Calculated properties

When bismuthinite (Bi2S3) (+0.75% biaxial strain in the (100) plane) is calculated with HSE06+D3(BJ), the calculated smallest direct gap is 1.921 eV, the energy relative to the unstrained cell is 0.852 meV/atom and the mean in-plane stress, positive in tension is 0.734 GPa. Experimentally, Bi2S3 (Pnma) has a smallest direct gap of 1.7 eV (electrodeposited film).

When beta-GaS (started as P63/mmc) is calculated with LDA, the calculated smallest direct gap is 1.477 eV. Experimentally, GaS (P63/mmc) has a smallest direct gap of 3.05 eV.

When ordered Sc0.5In0.25Al0.25N in Pm, #6 is calculated with LDA, the calculated smallest direct gap is 2.146 eV.

When PbAgTeF in P4/nmm, #129 (at 6 GPa) is calculated with TASK, the calculated smallest direct gap is 2.547 eV.

When InAgTe2 in P-4m2, #115 is calculated with EV93, the calculated smallest direct gap is 0.336 eV. In experiments on InAgTe2 (I-42d), the smallest direct gap is 1.12 eV (300 K, absorption).

When PbHf2Sr3O9 in P-3m1, #164 (on the lattice of Ba3Hf2PbO9) is calculated with PBEsol0, the calculated smallest direct gap is 5.607 eV.

When MgB2C2 in Pnnm is calculated with SCAN0, the calculated smallest direct gap is 3.481 eV.

When Zn3Be2Se5 in R3m, #160 is calculated with HSE06, the calculated smallest direct gap is 3.049 eV.

We ran evGW@r2SCAN on BaSiP2O8 in C2/m, #12 (at 1.5 GPa) and found that its calculated smallest direct gap is 8.993 eV.

When ZnS in P3m1, #156 (+2.4% biaxial strain in the (0001) plane, other dimensions held) is calculated with HISS, the calculated smallest direct gap is 3.681 eV. In the lab, unstrained ZnS (sphalerite, F-43m) shows a band gap of 3.6 eV.

When cubic TiSrO3 in Pm-3m, #221 (+1.12% shear strain between [110] and [001]) is calculated with r2SCAN, the calculated smallest direct gap is 2.579 eV. In the lab, unstrained TiSrO3 (perovskite, Pm-3m) shows a smallest direct gap of 3.75 eV (ellipsometry).

We ran HSE06 on In2Ba3As3P in C2, #5 (at 3 GPa) and found that its calculated smallest direct gap is 1.553 eV.

We ran HSE06 on KGeAs in P63mc, #186 (on the lattice of KGeP) and found that its calculated smallest direct gap is 1.641 eV.

When Ca2SrHf2O7 in I4/mmm is calculated with MS2, the calculated smallest direct gap is 4.121 eV.

We ran B3LYP on GeSiC2 in R3m (+1% uniaxial strain along [0001]) and found that its calculated smallest direct gap is 3.597 eV.

We ran DD-RSH-CAM on AlNaPH in P63mc, #186 and found that its calculated smallest direct gap is 4.221 eV.